Simulation summary

| crystal | space group | case | functional | remark | result | experimental value |
|---|---|---|---|---|---|---|
| Sb2Se2Te | R3m | uniaxial strain ε = -2% along [0001] | r2SCAN+D3(BJ) | - | volume per atom 28 A^3/atom | unstrained Sb2Se2Te (R3m): volume 28.79 Å³/atom (diffraction) |
| In2AgCuS4 | I-4 | - | PET-OMAD-S (machine-learned potential) | - | formation energy -0.5 eV/atom | - |
| Tl3YLa2Se6 | C2/m | - | DFT (PBEsol) | - | harmonic mean of the directional hole effective masses 0.288 m_e; shear modulus (VRH average) 22.18 GPa; Young's modulus (Voigt–Reuss–Hill average) 56.48 GPa; frequency of the highest optical mode at Γ in the computed cell 169.1 cm-1; energy relative to the composition-weighted average of LaTlSe2 and YTlSe2 in their R-3m forms 3.954 meV per atom; Poisson's ratio ν_H in the Hill approximation 0.274 | - |
| MgSm2Y | P4mm | - | hybrid DFT (HSE06) | - | calculated E_g 0.0 eV | - |
| CNH6F | R3m | +1.5% biaxial strain in the (0001) plane | rVV10 | without LO-TO splitting | highest phonon wavenumber at q = 0 (without LO–TO splitting) 3049 cm-1 | - |
| SnRh6W | P4/mmm | - | DFT (r2SCAN) | - | formation energy -0.3 eV/atom | - |
| AuAl | P213 | - | r2SCAN+SOC | - | volume per atom 16 A^3/atom | - |
| ordered In0.25Al0.75As0.25Sb0.75 | Cm | (001)-plane biaxial strain: +1% | hybrid DFT (HSE06) | without LO-TO splitting | highest phonon wavenumber at q = 0 (without LO–TO splitting) 341 cm-1 | - |